We ran r²SCAN on magnesium metagermanate (MgGeO3) (space group C2/m, #12) and found that its bulk modulus B is 154 GPa. In experiments on MgGeO3 (ilmenite, R-3), the bulk modulus is 187 GPa.

We ran r²SCAN+rVV10 on Hf4S5 (space group Pm, #6) and found that its ΔE_f is -1.75 eV per atom.